We ran DFT (PBEsol) on the (11-20) surface plane of Ca2NI (R-3m, #166) (5.6 Å thin film) and found that its E_surf is 0.74 J m⁻².
When V substituting for Hf in AlB2-type HfB2 (P6/mmm) (1 in 8) is calculated with LAK, the near-Fermi-level density of states (DOS, window half-width ≈ 0.4 eV) is 0.156 states/eV per atom.
When the (110) surface of rutile SnO2 (P42/mnm) (16.8 Å film) is calculated with SCAN (remark: doubtful: it includes the strain energy of another functional's geometry), the E_surf is 1.40 J m⁻².
When a neutral Al-on-Co antisite in CoAl5 (P2/m) (under +2% of biaxial strain in the (001) plane ({111} on the underlying cubic axes), 24-atom cell, Co-rich) is calculated with DFT (PBE), the E_f is 1.00 eV.
When the (10-10) surface plane of ordered Li3Sb0.5As0.5 (R-3m, #166) (3.9 Å thin film) is calculated with DFT (PBEsol), the ionization energy is 2.45 eV.
We ran RPBE on the (1 1 0) surface plane of Ti2HfCN2 (I4/mmm, #139) (4.4 Å thin film) (remark: doubtful: it includes the strain energy of another functional's geometry) and found that its E_surf is 1.23 J m⁻².
We ran PBE+D4 on As_In[0] (next to 2 As and 2 Sb) in In2AlGaAs3Sb (Pm, #6) (32-site supercell, all Δμ = 0 relative to the elemental phases) (remark: doubtful: it includes the strain energy of another functional's geometry) and found that its E_f is 1.09 eV.
When the (1 1 0) surface plane of TiNbSi4 (F222, #22) (6.3 Å thin film) is calculated with DFT (PBE), the E_surf is 2.36 J m⁻².
We ran DFT (PBE) on Sc_Hf in MgZn2-type HfAl2 (1/12 substitution) and found that its near-Fermi-level density of states (DOS, window half-width ≈ 0.4 eV) is 0.361 states/eV per atom.
When Se_P in Ti2NP (R-3m, #166) (with 14.3% selenium) is calculated with DFT (PBE), the cell length a is 3.192 Å, the unit-cell edge length c is 17.02 Å, the ⟨d⟩ from the doped site to its 6 NNs is 2.607 Å and the ΔV/V (per-atom volumes) is 1.143 %.
We ran DFT (PBE) on Pd8PI (P-4, #81) and found that its atomic volume is 16.6 Å³ per atom.
When an atomically thin sheet of orthorhombic WTe2 (3-layer) is calculated with r2SCAN+rVV10, the E_vac − EF is 4.63 eV. Experimentally, WTe2 (Pmn21) has a work function of 4.9 eV ((001) face, laser ARPES).
We ran DFT (PBE) on the (11-20) surface plane of MgHgZnTe3 (P3m1, #156) (4.5 Å thin film) (remark: doubtful: it includes the strain energy of another functional's geometry) and found that its E_surf is 0.23 J m⁻².
When the (11-20) surface plane of SrZn2AsSb (P3m1, #156) (4.3 Å thin film) is calculated with DFT (r2SCAN), the ionization energy is 4.38 eV.
When a (111) film of CuNi3 (about 8 Å thick, with Ag for the outermost Cu) is calculated with DFT (r2SCAN), the near-Fermi-level density of states (DOS, window half-width ≈ 0.2 eV) is 0.996 states/eV per atom, the spin polarization around the Fermi energy is -76.37 % and the maximum atom-resolved spin moment is 0.701 μB.
When CdI2-type PtSe2 (biaxially strained by -1.5% in the (0001) plane) is calculated with PBE+D3(BJ), the cell length a is 3.715 Å and the unit-cell edge length c is 4.925 Å. Experiment gives unstrained PtSe2 (CdI2 type, P-3m1) a = 3.73, c = 5.07 Å (X-ray diffraction).
We ran DFT (PBEsol) on the (110) surface of fluorite-type CoSi2 (Fm-3m) (9.4 Å film) and found that its near-Fermi-level density of states (DOS, window half-width ≈ 0.2 eV) is 0.556 states/eV per atom.
We ran PBE+D3(BJ) on ordered In0.4Ga0.6N (R3m, #160) and found that its calculated width of the largest electronic gap close to EF is 0.211 eV and its calculated HOMO-LUMO energy gap ΔEHL is 0.211 eV. Experimentally, In0.4Ga0.6N (alloy, P63mc) has a band gap of 2.05 eV (film, optical transmission).
When Re_Mo in TaMoS4 (P-6m2, #187) (biaxial ε∥ = -1.2% on (0001), doping level 1/4) is calculated with PET-OMat-S (machine-learned potential) (remark: doubtful: it includes the strain energy of another functional's geometry), the substitution energy is 1.39 eV.
We ran DFT (LDA) on an atomically thin sheet of TiMoTe2Se2 (remark: doubtful: it includes the strain energy of another functional's geometry) and found that its formation energy from the elements is -0.54 eV atom⁻¹.
When the (1 1 0) surface plane of B2 LuAu (Pm-3m, #221) (9.8 Å thin film) is calculated with PET-OMat-S (machine-learned potential), the E_surf is 0.94 J m⁻².
We ran DFT (PBE) on a thin film exposing the (110) face of Si2N2O (≈9-Å-thick layer) and found that its ionization energy is 6.69 eV.
We ran PBEsol+D3 on Zn substituting for Al in wurtzite AlN (P63mc) (12.5% Zn) (remark: doubtful: a missing or small moment may come from starting with too little spin, or none) and found that its total magnetization of the cell is 0.000 μB and its maximum atom-resolved spin moment is 0.000 μB.
When TaNbAsP (Pmm2) is calculated with DFT (PBE), the near-Fermi-level density of states (DOS, window half-width ≈ 0.4 eV) is 0.230 states/eV per atom, the G_Hill is 104.8 GPa, the VRH Young's modulus is 263.8 GPa and the Poisson's ratio from the Hill-averaged bulk and shear moduli is 0.259.